Computed values

Measurements on SiO2 (P3221) find a highest zone-centre phonon of 1157 cm⁻¹ (1.5 K, infrared reflectivity fit). We ran r2SCAN+rVV10 on low quartz (silica) (remark: without LO-TO splitting) and found that its highest Γ-point phonon frequency is 1155 1/cm. When Ag2MgSiSe4 (I-4) is calculated with r2SCAN+rVV10 (remark: without LO-TO splitting), the highest Γ-point phonon frequency is 402 1/cm.